DFT results

[GLLB-SC] Bi2Se3, sheet, +1% equibiaxial in-plane strain: calculated band gap = 1.69 eV
[SCAN] rhombohedral Ga3AlAs2Sb2 in R3m, +1.5% biaxial strain parallel to (0001): calculated band gap = 0.00 eV
[HSE06@PBE] orthorhombic HfSiO4 in Cmmm, +1.5% strain applied along the [001] axis: calculated band gap = 3.76 eV [experiment: unstrained HfSiO4 (amorphous): band gap = 6.0 eV]
[LDA] delafossite AgInO2: calculated band gap = 0.29 eV [experiment: optical gap = 2.1 eV (from a Tauc plot, at an unstated temperature, by diffuse reflectance, on a powder)]
[HSE06] trigonal ordered Ge0.375Si0.625 in P3m1, -1% biaxial strain parallel to (0001): calculated band gap = 0.96 eV
[PBE] tetragonal LaCeNiO4 in I4mm, -1.5% biaxial strain parallel to (001) (remark: doubtful): calculated band gap = 0.00 eV
[PBEsol] La4Zr3O12 in R-3, +0.5% biaxial strain in the (0001) plane: calculated band gap = 3.83 eV
[PBE+D3(BJ)] CuAu-ordered Al0.5Ga0.5As in P-4m2: calculated band gap = 1.07 eV
[PBE] monoclinic Co3NiSi8 in C2/m, +1.6% biaxial strain parallel to (100): calculated band gap = 0.00 eV
[PBEsol] CoNi4Si10 in I4/m: calculated band gap = 0.00 eV
[PBE] rhombohedral Y2O3 in R-3c, under biaxial strain of +1.5% in the (0001) plane, other dimensions fixed: calculated band gap = 4.32 eV [experiment: unstrained Y2O3 (Ia-3): band gap = 5.6 eV (approximate)]
[PBE+D2] monoclinic ZrSiO4 in P2/c, under an applied pressure of 6 GPa: calculated band gap = 3.43 eV [experiment: ZrSiO4 (phase not stated) at ambient pressure: band gap = 6.5 eV]
[LDA] CsCl-type SrCd: calculated band gap = 0.00 eV
[HSE06] Sn4Se3S in Pm-3m, +3.6% biaxial strain in the (111) plane, other dimensions held: calculated band gap = 0.00 eV [experiment: unstrained Sn4Se3S (alloy, Pnma): band gap = 0.94 eV (300 K)]
[LDA] trigonal WSSe in P3m1: calculated band gap = 0.59 eV [experiment: WSSe (P3m1): optical gap = 1.84 eV (film, 1 layer, photoluminescence band centre)]
[PBE+D3(BJ)] monoclinic CdHgCl2Br2 in Pm: calculated band gap = 1.95 eV